HSE06 predicts that BaCdMg (space group #187) (on the lattice of BaMgAg) has a theoretical electronic band gap of 0.00 eV.

MACE-MPA-0 (machine-learned potential) predicts that Bi2LaLu5O6 (space group #8) (remark: doubtful: it relaxed to a cell whose proportions differ from the given one's by over 8%) has an average volume per atom of 18.7 A^3/atom.

r2SCAN gives AgAl2Cu3 (space group #156) a theoretical electronic band gap of 0.00 eV.

HSE06 gives AsRhSe (space group #198) a theoretical electronic band gap of 1.56 eV.

PBEsol+D3(BJ) predicts that LiMgP (space group #166) (remark: without LO-TO splitting) has a highest optical phonon frequency at Γ of 403 cm⁻¹.

Stillinger-Weber (force field) predicts that Cd4Zn3S6Se (space group R3m) (at 1 GPa) (remark: without LO-TO splitting) has a highest optical phonon frequency at Γ of 453 cm⁻¹.

LDA predicts that AgCNS (space group Pnnm) (+1.5% biaxial strain in the (001) plane, other dimensions held) has a theoretical electronic band gap of 2.02 eV. Experiment gives AgCNS (C2/c) a band gap of 3.4 eV (powder, nanostructure, diffuse reflectance).

SevenNet-l3i5 (machine-learned potential) predicts that ordered Hf0.5Zr0.5B2 (space group #47) has a ΔHf of -1.00 eV/atom.